In₃Ga₅P₂As₆ (space group R3m, #160), under biaxial strain of +0.8% in the (0001) plane by DFT-HSE06 => volume 25 A^3/atom
LaHg3Al (space group I4mm) by HSEsol => near-Fermi-level density of states (DOS, window half-width ≈ 0.2 eV) 0.331 states/eV per atom
Zn₆S₅Se (space group P3m1, #156) by B3PW91 => calculated direct band gap 3.060 eV
NbAu₄ (space group I4/m, #87), uniaxial [001] strain of -1.6% by DFT-r2SCAN => lowest ω_opt(Γ) (< 0 if imaginary) 75.42 cm⁻¹
Ni₃Sn (space group I4/mmm, #139) by DFT-r2SCAN => ab-plane electron-phonon resistivity at 300 K 9.591 μΩ·cm, ρc (phonon-limited, 300 K) 4.789 μΩ·cm, electron-phonon mass enhancement parameter λ 0.146, electron mean free path at 300 K 13.65 nm [observed: Ni3Sn (P63/mmc): resistivity = 6.5 μΩ cm (single crystal, 300 K, resistivity with current along c)]
chalcostibite CuSbS₂ (space group Pnma, #62), under biaxial strain of -2.4% in the (001) plane by DFT-r2SCAN => calculated band gap 1.0 eV [observed: CuSbS2 (Pnma): band gap = 1.5 eV (direct, p-type)]
Fr2Se2S (space group Cmc21) by DFT-r2SCAN => formation energy from the elements -0.9 eV/atom
MgHfSb (space group P4/nmm) by rev-vdW-DF2 => volume 23 A^3/atom
Pt₃Rh (space group Pm-3m, #221) by DFT-r2SCAN => near-Fermi-level density of states (DOS, window half-width ≈ 0.2 eV) 1.706 states/eV per atom, mean magnitude of the group velocity on the Fermi surface 3.584 10⁵ m/s
Zn₂Sn₂AsBi₃ (space group C2, #5) by SevenNet-l3i5 (machine-learned potential) => formation energy from the elements 0.0 eV/atom
Hg₂Zn₃S₂Te₃ (space group R3m, #160) by DFT-r2SCAN (remark: without LO-TO splitting) => highest phonon wavenumber at q = 0 (without LO–TO splitting) 308 cm⁻¹
Mg₃STe₂ (space group P-3m1, #164), under biaxial strain of +2% in the (10-10) plane by PET-OMAD-S+D3(BJ) (machine-learned potential) => energy relative to the unstrained structure 6.032 meV/atom, direction-averaged in-plane stress σip (positive for tension) 2.211 GPa
Pb₆SSeTe₄ (space group P3m1, #156) by rVV10 => polycrystalline shear modulus in the Voigt-Reuss-Hill approximation 24.93 GPa, Hill Young's modulus EH 62.86 GPa, elastic constant C11 75.37 GPa, elastic constant C12 22.57 GPa, elastic constant C13 33.84 GPa
LaAuZnGa₂ (space group I-4m2, #119) by DFT-PBEsol => lowest ω_opt(Γ) (< 0 if imaginary) 35.80 cm⁻¹
TiSiO₄ (space group F-43m, #216) by DFT-PBEsol => calculated direct band gap 4.326 eV
Rb₃LuBr₅Cl (space group P1, #1) by r²SCAN+D4 => orientationally averaged electronic relative permittivity εr,∞ 2.592, directionally averaged long-wavelength refractive index 1.610
stannite Cu₂ZnSnSe₄, under biaxial strain of +1% in the (110) plane by DFT-r2SCAN => energy relative to the unstrained structure 1.657 meV/atom, direction-averaged in-plane stress σip (positive for tension) 1.146 GPa
NaBrF₂ (space group P6₃/mmc, #194) by BEEF-vdW => effective mass of electrons 0.89 m_0
Cu₂CaGeTe₄ (space group I-42m, #121), under biaxial strain of -2.4% in the (100) plane by PET-OMat-S+D3(BJ) (machine-learned potential) (remark: without LO-TO splitting) => highest phonon wavenumber at q = 0 (without LO–TO splitting) 237 cm⁻¹
BaLaAgS₃ (space group Cmcm, #63) by DFT-PBEsol => formation energy from the elements -1.7 eV/atom
W₃PN₂ (space group R32, #155) by RPA@r²SCAN (remark: doubtful: the cell and its end members may not have kept one structure) => enthalpy of mixing ΔH_mix from the P-6m2 end members WN and WP 267.7 meV/atom
BaCaLaNbO₆ (space group Cm, #8) by DFT-r2SCAN (remark: doubtful: the cell and its end members may not have kept one structure) => enthalpy of mixing ΔH_mix from the C2/m end members Ba₂LaNbO₆ and Ca₂LaNbO₆ 15.46 meV/atom
In₂SnTe₅ (space group P1, #1) by PET-MAD-S 1.6 (machine-learned potential) => volume 40 A^3/atom
η-Ti₃N₂ (space group R-3m, #166) by MS-PBEl => calculated band gap 0.0 eV